DFT results

Q: What does r2SCAN+rVV10 give for Na₂InPaTe₄ (P2/m)?
A: The cell volume per atom is 31.6 A^3/atom.

Q: What does r²SCAN give for La₃Ir₄Si₄ (Immm)?
A: The cell volume per atom is 19.6 A^3/atom.

Task: estimate the r2SCAN+rVV10 result for KGaSb (Pmmn).
Answer: cell volume per atom 31.1 A^3/atom

Task: estimate the r²SCAN result for V₃Al (Fm3̄m).
Answer: cell volume per atom 14.2 A^3/atom

Q: What does r2SCAN+U give for Mo₂O₃F (Cmcm)?
A: The cell volume per atom is 12.3 A^3/atom.

Task: estimate the r²SCAN result for ScTi₅C₆ (C2/m).
Answer: cell volume per atom 10.5 A^3/atom

Task: estimate the r²SCAN result for Ti₃CS₃ (P2₁/m).
Answer: cell volume per atom 15.2 A^3/atom

Task: estimate the r²SCAN result for MgNiGa2 (Cmcm).
Answer: cell volume per atom 15.2 A^3/atom

Task: estimate the r²SCAN result for RhGa2 (Cmcm).
Answer: cell volume per atom 15.1 A^3/atom

Task: estimate the r²SCAN result for LaCu₄As₃ (P4/mmm).
Answer: cell volume per atom 17.4 A^3/atom

Task: estimate the r2SCAN+rVV10 result for As₂OS₂ (P1̄).
Answer: cell volume per atom 20.1 A^3/atom

Task: estimate the r2SCAN+rVV10 result for CePu₃Br₈ (C2/m).
Answer: cell volume per atom 32.9 A^3/atom

Task: estimate the r²SCAN result for Ir₂InB (Imm2).
Answer: cell volume per atom 14.2 A^3/atom

Q: What does r²SCAN give for Y₅AgSi₂ (I4/mcm)?
A: The cell volume per atom is 25.3 A^3/atom.

Task: estimate the r²SCAN result for Pd₁₂AgSn₃ (P4/mmm).
Answer: cell volume per atom 15.9 A^3/atom

Task: estimate the r2SCAN+U+rVV10 result for NH₄FeCl₃ (P1).
Answer: cell volume per atom 14.0 A^3/atom

Q: What does r2SCAN+rVV10 give for C16H8S4Se4 (P-1)?
A: The cell volume per atom is 14.6 A^3/atom.
Measurements on it find a volume of 15.25 Å³/atom (293 K, diffraction).

Q: What does r²SCAN give for MnPd₆Cu (Fm3̄m)?
A: The cell volume per atom is 14.5 A^3/atom.

Q: What does r2SCAN+rVV10 give for C₆H₆N₄O₄ (Cc)?
A: The cell volume per atom is 8.8 A^3/atom.
As measured, C6H6N4O4 (Cc) has a volume of 9.33 Å³/atom (90 K, diffraction).

Q: What does r²SCAN give for Eu₂Ni₄GeSi₃ (P4mm)?
A: The cell volume per atom is 15.9 A^3/atom.

Task: estimate the r²SCAN result for RhZn₂ (Fddd).
Answer: cell volume per atom 13.6 A^3/atom

Task: estimate the r²SCAN result for NaSrP3O9 (P-1).
Answer: cell volume per atom 13.2 A^3/atom

Task: estimate the r²SCAN result for Ba₃InAlGe₂ (Imm2).
Answer: cell volume per atom 33.3 A^3/atom

Task: estimate the r²SCAN result for NdFeGe₂ (P1̄).
Answer: cell volume per atom 19.4 A^3/atom

Q: What does r2SCAN+rVV10 give for C6H7NO3S (Pca21)?
A: The cell volume per atom is 10.3 A^3/atom.
In experiments on it, the volume is 10.55 Å³/atom (120 K, diffraction).

Task: estimate the r²SCAN result for CoNi₄ (I4/m).
Answer: cell volume per atom 10.5 A^3/atom

Q: What does r²SCAN give for La2MgCSb (P4/mmm)?
A: The cell volume per atom is 24.9 A^3/atom.

Q: What does r2SCAN+rVV10 give for KSnAsTe₃ (P2₁/m)?
A: The cell volume per atom is 34.0 A^3/atom.

Task: estimate the r2SCAN+U result for BaCrUO6 (C2).
Answer: cell volume per atom 15.9 A^3/atom

Task: estimate the r²SCAN result for Heusler LuNi₂Sn (Fm3̄m).
Answer: cell volume per atom 15.9 A^3/atom
In the lab, it shows a volume of 15.97 Å³/atom (diffraction).

Task: estimate the r2SCAN+U result for Mn₃Cr₃Te₂O₁₆ (P1).
Answer: cell volume per atom 11.2 A^3/atom

Q: What does r2SCAN+rVV10 give for HgGaAlTe₂Se₂ (C2)?
A: The cell volume per atom is 28.8 A^3/atom.